Calculated properties

compound; symmetry; system; theory; average volume per atom [Å³ per atom]; experimental value
Ag2In2SnSb; P-4m2, tetragonal; -; MACE-MPA-0 (machine-learned potential); 26; -
MgHg3SeTe3; R3m, rhombohedral; biaxial ε_∥ = +1.6%, (0001) plane; PBEsol; 33; -
GaBP2; P3m1, trigonal; biaxial ε_∥ = +1.5%, (0001) plane; PET-OMAD-S+D3(BJ) (machine-learned potential); 15; -
V2Ir3Ga; P4/mmm, tetragonal; -; SevenNet-l3i5 (machine-learned potential); 14; -
Cu2ZnSnS4; I-42m; -; B3PW91; 20; Cu2ZnSnS4 (I-4): volume 20.02 Å³/atom (293 K, diffraction)
MgYRhCu; F-43m, cubic; -; r²SCAN; 18; -
Zn4InGaO7; P6_3/mmc, hexagonal; biaxial ε_∥ = -2.4%, (0001) plane; BEEF-vdW; 12; -
FrCsAgGaF6; F-43m; -; PBEsol; 17; -